PBE+U predicts that MnWO4 (P2/c) (remark: the highest of several in any direction) has a LO phonon frequency at Γ of 858 cm^-1.

GGA-PBEsol predicts that Cu$_{2}$ZnSiS$_{4}$ (Pmn2$_{1}$, No. 31) has a lattice constant a of 7.272 Å, a length of lattice vector b of 6.353 Å and a unit-cell parameter c of 6.074 Å. As measured, Cu2ZnSiS4 (Pmn21) has a = 7.437, b = 6.4, c = 6.139 Å (296 K, diffraction, on the paper's own axes).

vdW-DF2 gives Zn2GeO4 (R-3) a volume per atom of 14.5 A^3/atom. Measurements on Zn2GeO4 (R-3) find a volume of 13.41 Å³/atom (diffraction).

BLYP gives B2 YAu (Pm$\bar{3}$m, No. 221) a lattice constant a of 3.661 Å. As measured, YAu (Pm-3m) has a = 3.559 Å (CsCl type, 298 K).

revPBE+D3 gives U3Si (I4/mcm) a magnetic moment per atom of 0.00 μB/atom.

revPBE+D3 predicts that BiCdO$_{2}$Cl (P2$_{1}$/m, No. 11) has a formation energy of -1.22 eV/atom.

PBE+D3 predicts that YFe$_{3}$ intermetallic (R$\bar{3}$m, No. 166) has an Y spin moment of 0.26 μB and a Fe spin moment of 2.10 μB. Measurements on it find an ordered moment of 1.77 μB (polycrystal, for Fe, 2 K, mean over Fe sites).

DFT-LDA predicts that C15 LuFe2 (Fd-3m) has a Lu spin moment of 0.15 μB and a Fe spin moment of 1.39 μB. Experimentally, LuFe2 (Fd-3m) has an ordered moment of 1.69 μB (polycrystal, for Fe, 4.2 K, 57Fe spin-echo NMR).